| Formula | Symmetry | Case | Theory | Remark | Result | measured |
|---|---|---|---|---|---|---|
| MoWO6 | Pmn2_1 | 2D sheet, 1 layer | HSE06@PBE | doubtful | ionisation energy 9.92 eV | - |
| Ti2LaKO6 | P4/mmm | Ba on the K site, 1 in 4 | r2SCAN | - | lattice parameter a 3.928 Å; unit-cell edge length c 7.841 Å; average distance from the dopant site to its 12 nearest neighbors 2.834 Å; atomic volume change ΔΩ/Ω0 1.169 % | - |
| AlScN2(010) slab | Pna2_1 | 10.3 Å film | PBEsol | - | ionisation energy 4.44 eV | - |
| WMoSe4 | C2/m | sheet, 1 layer | vdW-DF-C09 | - | electron effective mass m* 0.46 m0 | - |
| Al6P3As2Sb | C2 | - | PBE | doubtful: it includes the strain energy of another functional's geometry | formation energy -0.47 eV/atom | - |
| LuScGe2O7 | C2 | - | vdW-DF | - | electron effective mass m* 0.49 m0 | - |
| SnGe4Si7 | P1 | neutral interstitial Si, 24-atom cell, from the pure elements | r2SCAN | - | E_form 3.96 eV | - |
| CdZn3Mg6O10 | Pm | - | SevenNet-0 (machine-learned potential) | - | arithmetic mean of the Voigt and Reuss shear moduli 65.41 GPa; Hill-averaged Young's modulus 171.6 GPa; maximum zone-centre vibrational frequency of the computational cell 586.1 1/cm; mixing energy relative to Mg3Zn2O5 and Mg3Cd2O5 in the R-3m structure 11.94 meV/atom | - |
| GaPt2Sb(100) slab | Pmn2_1 | 5.7 Å film | PBEsol | - | work function Φ 4.83 eV | - |
| Mo3CP2(10-10) slab | R32 | 7.8 Å film | r2SCAN | doubtful: it includes the strain energy of another functional's geometry | E_surf 2.38 J m⁻² | - |
| Hf5TaCN5 | P3m1 | neutral N vacancy (site 1 of 5), 36-atom cell, from the pure elements | SevenNet-l3i5 (machine-learned potential) | - | E_form 2.05 eV | - |
| AuKS(100) slab | Cmcm | 6.3 Å film | PBEsol | - | ionisation energy 4.64 eV | - |
| Mg2CaSb2(0001) slab | P-3m1 | 7.6 Å film | HSE06@PBE | - | computed direct gap Eg,dir 2.229 eV | - |
| Ag2K2SeTe | P4mm | neutral K vacancy (next to 4 Ag, 4 Se and 1 Te), 24-atom cell, from the pure elements | PBE | doubtful: it includes the strain energy of another functional's geometry | E_form 1.84 eV | - |
| Ga3Fe | P4_2/mnm | Ge on the Ga site (3-fold site), 8.33% Ge | r2SCAN | - | net spin magnetisation per cell 1 μ_B; max. atomic spin moment ms 0.609 μ_B | - |
| AlB2-type MgB2(11-20) slab | - | 7.6 Å film | LDA | - | density of electronic states g(E) within roughly 0.2 eV on either side of the Fermi level 0.323 states/eV per atom | - |
| WSSe | Pm | 2D sheet, 4 layers | HSE06 | doubtful | ionisation energy 4.61 eV | - |
| Al5PAs3Sb | R3m | - | PBE | - | lattice parameter a 4.091 Å; unit-cell edge length c 50.17 Å | - |
| SnZrBa2O6 | P4/mmm | - | PBE0 | - | computed energy band gap 4.17 eV | BaZr0.5Sn0.5O3 (alloy, Pm-3m): band gap 4.2 eV (UV-vis diffuse reflectance at room temperature) |
| WGe2 | Immm | Ti on the W site, under +0.8% of biaxial strain in the (100) plane, 1 in 9 | SevenNet-0 (machine-learned potential) | - | substitutional energy -1.13 eV | - |
| PdPtSe2TeS | - | 2D sheet | PBE0@PBE | doubtful | ionisation energy 6.29 eV | - |
| Al6InYO12 | P1 | - | r2SCAN | - | mixing energy relative to InAl3O6 and YAl3O6 in the Cm structure -0.361 meV/atom | - |
| SnS2 | - | neutral Sn vacancy in a sheet, 36-atom cell, Sn-rich | r2SCAN | doubtful: it includes the strain energy of another functional's geometry | E_form 4.44 eV | - |
| HgMgTe2 | R3m | neutral Te vacancy (next to 1 Hg and 3 Mg), 28-atom cell, from the pure elements | PBEsol | - | E_form 2.13 eV | - |
| SnGeO4 | I4_1md | - | HSEsol | - | computed energy band gap 2.80 eV | - |
| TiBaTe2H2 | Pmm2 | neutral Te vacancy (10-fold site), under +0.75% of biaxial strain in the (100) plane (on the ordered crystal's own axes), 24-atom cell | PBE | - | computed gap between the highest occupied and lowest unoccupied levels 0.054 eV | - |
| TlCsClI | P4mm | - | PBEsol | doubtful | hole effective mass mh* harmonically averaged over directions 0.420 m0 | - |
| 2H-GaSb(10-10) slab | - | 7.5 Å film | PBE+D3(BJ) | - | ionisation energy 4.42 eV | GaSb (F-43m): ionisation energy 4.71 eV (photothreshold) |
| wurtzite AlP | P63mc | (11-20) surface, 11.6 Å film | PBEsol | - | EA 4.05 eV | - |
| ZnMgCl4 | - | 2D sheet | PBE | - | EA 3.47 eV | - |
| NiCo4Fe5(110) slab | P4/mmm | 7.9 Å film | r2SCAN | - | density of electronic states g(E) within roughly 0.2 eV on either side of the Fermi level 0.453 states/eV per atom; degree of spin polarisation around EF -47.47 %; max. atomic spin moment ms 3.138 μ_B | - |
| TiTaNbC3 | Imm2 | neutral C vacancy (site 2 of 3), 30-atom cell, from the pure elements | vdW-DF-cx | doubtful: it includes the strain energy of another functional's geometry | E_form 0.58 eV | - |